Calculated properties

| compound | symmetry | case | measured | method | remark | computed smallest direct gap [eV] |
|---|---|---|---|---|---|---|
| ordered In0.5Ga0.5Te (11-20) surface | R-3m | 4.2 Å film | - | DFT-LDA | - | 0.380 |
| ordered W0.5Mo0.5S2 | C2/m | - | W0.5Mo0.5S2 (alloy, P63/mmc): smallest direct gap 1.92 eV (80 K, reflectance) | vdW-DF-cx | - | 1.599 |
| ordered W0.5Mo0.5Se1.5Te0.5 | C2/m | 2D form, 1 layer | - | vdW-DF2 | - | 1.345 |
| indium antimonide (110) surface | - | 11.5 Å film | bulk InSb (sphalerite, F-43m): band gap 0.18 eV (at Γ) | DFT (PBE) | - | 0.634 |
| ordered Mg0.25Cd0.25Zn0.5O | P3m1 | - | - | HSE06@PBE | - | 1.947 |
| InBP2 (11-20) surface | R3m | 5.5 Å film | - | RPBE | doubtful: the gap is so narrow that the bands may be crossed or inverted | 0.360 |
| ordered Sn0.5Ge0.5S0.5Se0.5 | Pm | - | - | HSE06@PBE | - | 1.591 |
| InGaSe2 | P-3m1 | sheet, 2 layers | - | hybrid DFT (HSE06) | - | 1.990 |